Calculated properties

Task: estimate the r²SCAN-L result for Rh9V2Hf (P-3m1) (biaxially strained by +0.8% in the (0001) plane).
Answer: near-Fermi-level density of states (DOS, window half-width ≈ 0.4 eV) 0.757 states/eV per atom

Q: What does r2SCAN give for ZnBeCd2S3Se (Pm)?
A: The direction-averaged optical dielectric constant is 5.627 and the static refractive index n(0) averaged over directions is 2.372.

Task: estimate the AFQMC result for GaCsF4 (P4/mmm).
Answer: crystal binding energy relative to isolated atoms 4.173 eV/atom

Task: estimate the PET-OMAD-S (machine-learned potential) result for TiSiO4 (Cmmm) (under an applied pressure of 20 GPa).
Answer: isotropic average of the lattice thermal conductivity tensor at 300 K 43.09 W/(m·K) and orientation-averaged phonon thermal conductivity at 300 K for isotopically pure material 43.73 W/(m·K)

Q: What does LDA give for tetradymite Bi2Te2S?
A: The atomic volume is 29.9 Å³/atom.
Experimentally, Bi2Te2S (R-3m) has a volume of 32.29 Å³/atom (diffraction).

Task: estimate the HSE06 result for GaB2N2P (I-4m2) (ε_biax = -1.5% in the (110) plane, all other strains zero).
Answer: calculated band gap Eg 1.78 eV

Q: What does r2SCAN give for Ag3V (Pm-3m)?
A: The mass density is 8.986 g/cc, the mean NN distance is 2.903 Å, the lattice constant a is 4.106 Å and the average nearest-neighbor distance at the 12-coordinate Ag site is 2.903 Å.

Task: estimate the PET-MAD-S 1.6 (machine-learned potential) result for Zn2HgCd3Te6 (Cm) (biaxially strained by +2% in the (100) plane).
Answer: strain energy 3.494 meV/atom and ⟨σ∥⟩ (tension positive) 0.834 GPa

Task: estimate the PBEsol result for RhPSe (P213).
Answer: atomic volume 16.1 Å³/atom

Q: What does rev-vdW-DF2 give for Ni5Ta (Cmmm)?
A: The near-Fermi-level density of states (DOS, window half-width ≈ 0.2 eV) is 0.798 states/eV per atom.

Q: What does PET-OMat-S (machine-learned potential) give for Mg2SrBaSeS3 (Pmm2)?
A: The polycrystalline transverse sound velocity is 2.585 km/s and the Debye temperature from elastic constants is 290.8 K.

Q: What does HSE06 give for MoCdSr2O6 (I4/m)?
A: The atomic volume is 13.5 Å³/atom.

Q: What does HSE12s give for Mn2AlPb (I4mm) (remark: doubtful: differences from other cells or methods may come from unequal k-meshes, smearings or other settings; without LO-TO splitting)?
A: The maximum zone-center phonon frequency (no LO-TO splitting) is 356 cm^-1.

Task: estimate the r2SCAN result for Sr2Sb2O2S3 (C2/m).
Answer: lowest Γ-point phonon frequency excluding acoustic modes (imaginary reported as negative) -71.72 cm^-1, direction-averaged optical dielectric constant 7.853 and static refractive index n(0) averaged over directions 2.802

Q: What does PBEsol give for ZrHfY4P6 (Cmmm) (remark: doubtful: it relaxed to a cell whose proportions differ from the given one's by over 8%)?
A: The near-Fermi-level density of states (DOS, window half-width ≈ 0.4 eV) is 0.263 states/eV per atom, the G_Hill is 73.10 GPa, the Hill Young's modulus EH is 179.4 GPa, the maximum zone-centre phonon frequency ω_max of the modelled cell is 338.0 cm^-1, the alloy formation enthalpy from the I4/mmm parent compounds Y2ZrP3 and Y2HfP3 is -0.133 meV/atom and the Poisson's ratio (Hill) is 0.227.

Q: What does LDA give for Ca2AgAuP2 (C2/m)?
A: The formation energy per atom is -0.90 eV/atom.